We ran BLYP on fluorite CeO2 (remark: without LO-TO splitting) and found that its highest phonon wavenumber at q = 0 (without LO–TO splitting) is 408 1/cm. Experimentally, CeO2 (Fm-3m) has a highest zone-centre phonon of 465 cm⁻¹ (fluorite).

When KZn4B3O9 (P2/c) is calculated with AM05, the theoretical smallest valence-to-conduction band separation at the same k-point is 3.06 eV.

We ran r2SCANh on pyrite-type SiAs2 (Pa-3) and found that its mean atomic volume is 18 A^3/atom. In the lab, SiAs2 (Pa-3) shows a volume of 18.21 Å³/atom (diffraction).

We ran PET-OMat, harmonic, on a structure that the potential relaxed and DFT didn't on ZrSiS (P4/nmm) (remark: without LO-TO splitting) and found that its highest phonon wavenumber at q = 0 (without LO–TO splitting) is 335 1/cm. As measured, it has a highest zone-centre phonon of 347 cm⁻¹ (tetragonal PbFCl-type, single crystal, 300 K, Raman spectroscopy).

When RbTiO(AsO4) (Pna21) is calculated with HSEsol, the theoretical E_gap is 5.0 eV.

When diopside (MgCaSi2O6) is calculated with GGA-PBEsol, the lattice parameter a is 9.772 Å, the b lattice parameter is 8.898 Å, the unit-cell edge length c is 5.266 Å and the lattice parameter β is 106.07 deg. In the lab, it shows a = 9.752, b = 8.926, c = 5.248 Å (powder XRD, on the paper's own axes).

We ran r2SCAN+D3 on CuBiOSe (P4/nmm) and found that its bulk modulus B_0 is 92 GPa. When it is measured, the bulk modulus is 83 GPa (powder, synchrotron XRD in diamond anvil cell).

We ran r²SCAN on CdCs2Ge3Se8 (P212121) and found that its mean atomic volume is 33 A^3/atom. Experimentally, it has a volume of 31.10 Å³/atom (293 K, diffraction).

We ran PBE+D3 on mullite-type PbAlO4B and found that its bulk modulus B_0 is 82 GPa.

When CdI2-type MnI2 (geometry from r2SCAN+U with rVV10 dispersion) is calculated with G0W0@HSE06 with spin-orbit coupling, the theoretical E_gap is 4.2 eV. In experiments on MnI2 (P-3m1), the band gap is 4.4 eV (film, 1 layer, scanning tunnelling microscopy and spectroscopy).

We ran revPBE+D3 on monoclinic Mo3Al2O12 (remark: D3 may have made this false) and found that its ε(0) is 7.

When Ruddlesden-Popper TiSr2O4 (I4/mmm) (at the r2SCAN geometry) is calculated with HSE, the theoretical E_gap is 3.5 eV. In the lab, TiSr2O4 (I4/mmm) shows a band gap of 3.5 eV (powder, UV-Vis against BaSO4).

When alpha-Mg3Sb2 is calculated with GGA-PBEsol, the lattice parameter a is 4.552 Å and the unit-cell edge length c is 7.177 Å. When it is measured, a = 4.563, c = 7.234 Å (300 K, synchrotron powder XRD).

We ran HSE on beta-Ga2O3 (C2/m) (remark: of the electrons alone, at long wavelengths) and found that its optical index n is 1.89 and its birefringence is 0.0369. In the lab, Ga2O3 (C2/m) shows a refractive index of 1.95 (β, at 800 nm, approximate, anisotropy very small).

When wurtzite AlN (P63mc) is calculated with SCAN, the effective isotropic shear modulus μ is 135 GPa, the Young's modulus of a randomly oriented polycrystal is 335 GPa, the isotropic Poisson's ratio is 0.239, the stiffness matrix element C11 is 417 GPa, the stiffness matrix element C12 is 139 GPa and the stiffness matrix element C13 is 107 GPa. Experimentally, AlN (P63mc) has a shear modulus of 130 GPa, a Young's modulus of 310 GPa (ceramic, 99.8% purity), a Poisson's ratio of 0.26, a C11 of 410 GPa, a C12 of 140 GPa and a C13 of 100 GPa.

We ran vdW-DF-cx on cubic Laves phase Al2Ca and found that its mean atomic volume is 21 A^3/atom. Experimentally, it has a volume of 21.49 Å³/atom (diffraction).